{"formula": "NiHf2GeTe5", "sg": "P-3m1", "xc": "r2SCAN+rVV10", "volume [A^3/atom]": 27}
{"formula": "Cu3TiO4", "sg": "C2/m", "xc": "r2SCAN+U", "volume [A^3/atom]": 12}
{"formula": "CrVO5", "sg": "P4/n", "xc": "r2SCAN+U", "volume [A^3/atom]": 12}
{"formula": "Zn₄TiO₅", "sg": "Pmn2₁", "xc": "r2SCAN+U", "volume [A^3/atom]": 12}
{"formula": "Th3Ga2S2", "sg": "R-3m", "xc": "r2SCAN", "volume [A^3/atom]": 23}
{"formula": "rutile MgF₂", "sg": "P4₂/mnm", "xc": "r2SCAN0", "volume [A^3/atom]": 11, "lab value": "volume 10.87 Å³/atom (diffraction)"}
{"formula": "BiRuO₅", "sg": "P1̄", "xc": "r2SCAN+rVV10", "volume [A^3/atom]": 14}
{"formula": "La₂FeNi₉", "sg": "Immm", "xc": "r2SCAN", "volume [A^3/atom]": 14}
{"formula": "BiInWSe₅", "sg": "P3", "xc": "r2SCAN+rVV10", "volume [A^3/atom]": 25}
{"formula": "Ag₂TeO₂", "sg": "P1̄", "xc": "r2SCAN+rVV10", "volume [A^3/atom]": 16}
{"formula": "MnFeSc2O6", "sg": "P321", "xc": "r2SCAN+U", "volume [A^3/atom]": 11}
{"formula": "SrSn₂", "sg": "P3̄m1", "xc": "r2SCAN", "volume [A^3/atom]": 33}
{"formula": "Ta₄Nb₂MnFe₆H₃", "sg": "R32", "xc": "r2SCAN", "volume [A^3/atom]": 12}
{"formula": "Ag₂ZnSb", "sg": "P2₁/c", "xc": "r2SCAN+rVV10", "volume [A^3/atom]": 21}
{"formula": "Pb₃ZrO₅", "sg": "I4mm", "xc": "r2SCAN+rVV10", "volume [A^3/atom]": 18}
{"formula": "GaTiO₃", "sg": "Pca2₁", "xc": "r2SCAN+U", "volume [A^3/atom]": 12}
{"formula": "Lu3Be2Si3", "sg": "Cmcm", "xc": "PBEsol", "volume [A^3/atom]": 17}
{"formula": "MgGeBi₂", "sg": "P3̄m1", "xc": "r2SCAN+rVV10", "volume [A^3/atom]": 29}
{"formula": "Ba₂GaSe₃", "sg": "C2/c", "xc": "r2SCAN", "volume [A^3/atom]": 33}
{"formula": "ZrTaV₂Se₆", "sg": "R3̄", "xc": "r2SCAN+rVV10", "volume [A^3/atom]": 22}
{"formula": "BaAg₂SiS₄", "sg": "I4̄2m", "xc": "r2SCAN+rVV10", "volume [A^3/atom]": 23}
{"formula": "BaCrMoTe₄", "sg": "P1̄", "xc": "r2SCAN", "volume [A^3/atom]": 34}
{"formula": "Au₂TaF₃", "sg": "P1", "xc": "r2SCAN", "volume [A^3/atom]": 16}
{"formula": "RbAgNiF₆", "sg": "F4̄3m", "xc": "r2SCAN+U", "volume [A^3/atom]": 15}
{"formula": "MoAlB MAB phase", "sg": "Cmcm", "xc": "r2SCAN", "volume [A^3/atom]": 12, "lab value": "volume 11.61 Å³/atom (diffraction)"}
{"formula": "FeS", "sg": "I-4m2", "xc": "r2SCAN+rVV10", "volume [A^3/atom]": 19, "lab value": "FeS (P-62c): volume 15.10 Å³/atom (diffraction)"}
{"formula": "Mn4Fe3Sb3", "sg": "P-3m1", "xc": "r2SCAN+rVV10", "volume [A^3/atom]": 17}
{"formula": "Zn₃Sc₂N₄", "sg": "P3m1", "xc": "r2SCAN", "volume [A^3/atom]": 11}
{"formula": "BaLaSbO₅", "sg": "P2₁", "xc": "r2SCAN", "volume [A^3/atom]": 15}
{"formula": "FeGaB", "sg": "R3̄m", "xc": "r2SCAN", "volume [A^3/atom]": 11}
{"formula": "NbOF", "sg": "P1̄", "xc": "HSE06", "volume [A^3/atom]": 14}
{"formula": "Cs4CaCr3I12", "sg": "Im-3", "xc": "r2SCAN+rVV10", "volume [A^3/atom]": 39}